DFT results

dimorphite (tetraarsenic trisulfide) (external pressure of 0.5 GPa) was studied in r2SCAN+D3(BJ), where its volume per atom equals 25.4 Å³/atom. Measurements on As4S3 (Pnma) at ambient pressure find a volume of 26.08 Å³/atom (diffraction). Within r2SCAN+rVV10, HfPd2Se6 (space group C2/m) ((010) in-plane biaxial strain of -1%) is found to have a volume per atom of 22.8 Å³/atom. Pt2NiAl3 (space group Ibam) was studied in r2SCAN, where its volume per atom equals 16.4 Å³/atom. Ag2HgGeSe2Te2 (space group Fmm2) was studied in r2SCAN, where its volume per atom equals 29.4 Å³/atom. Within PBEsol, Cu3AgZn2Si2Te8 (space group C2) is found to have a volume per atom of 26.8 Å³/atom. C4H6N4O3S2 (space group P-1) (at 6 GPa) was studied in PET-MAD-S 1.6+D3(BJ) (machine-learned potential), where its volume per atom equals 8.6 Å³/atom. When C4H6N4O3S2 (P-1) at ambient pressure is measured, the volume is 10.81 Å³/atom (100 K, diffraction). Within r2SCAN, PdHgIn4 (space group R-3m) is found to have a volume per atom of 24.3 Å³/atom. ZrVSi2O7 (space group C2) (magnetic moments reversed on every other (001) plane) was studied in PBEsol, where its volume per atom equals 11.6 Å³/atom. Ge2BiSbTe5 (space group P1) was studied in PBEsol, where its volume per atom equals 30.7 Å³/atom. Within r2SCAN, Sr2Pt3CuSn4 (space group P-4m2) is found to have a volume per atom of 23.0 Å³/atom. MgHgGe2P4 (space group I-4) was studied in HSE06, where its volume per atom equals 22.1 Å³/atom. Within mBEEF, Ta3TiMo2Pt2 (space group I4mm) is found to have a volume per atom of 16.0 Å³/atom. Within r2SCAN+D4, C9H8BrNO2 (space group P-1) (at 2 GPa) is found to have a volume per atom of 9.2 Å³/atom. As measured, C9H8BrNO2 (P-1) at ambient pressure has a volume of 11.08 Å³/atom (296 K, diffraction). MgSc3O (space group Cmcm) was studied in PBEsol, where its volume per atom equals 17.9 Å³/atom. Zr5Se8Te2 (space group P3m1) ((0001) in-plane biaxial strain of -1%) was studied in r2SCAN+rVV10, where its volume per atom equals 26.3 Å³/atom. ScCdIn2 (space group P4/mmm) was studied in r2SCAN, where its volume per atom equals 22.0 Å³/atom. HfMoO5 (space group Amm2) (at 2 GPa) was studied in SevenNet-0 (machine-learned potential), where its volume per atom equals 14.3 Å³/atom. TaTiNb16 (space group C2/m) was studied in r2SCAN, where its volume per atom equals 17.9 Å³/atom. Ag3In (space group I4/mmm) (uniaxial [001] strain of -1.6%) was studied in PET-OMAD-S (machine-learned potential), where its volume per atom equals 17.7 Å³/atom. In the lab, unstrained Ag3In (Pm-3m) shows a volume of 17.79 Å³/atom (diffraction). SnSTe (space group Pm) (Pm order with 43% unlike pairs) was studied in rev-vdW-DF2, where its volume per atom equals 27.3 Å³/atom. GdHO2 (space group P2_1/m) was studied in PBEsol, where its volume per atom equals 11.3 Å³/atom. Sb2STe2 (space group P2/m) (uniaxial [010] strain of -2%) was studied in rev-vdW-DF2, where its volume per atom equals 29.8 Å³/atom. SnGeSSe3 (space group P3m1) ((0001) in-plane biaxial strain of +1.6%) was studied in rev-vdW-DF2 (remark: doubtful: it relaxed to a cell whose proportions differ from the given one's by over 8%), where its volume per atom equals 23.6 Å³/atom. Sb2SnTeSe4 (space group P1) was studied in PBEsol, where its volume per atom equals 32.7 Å³/atom.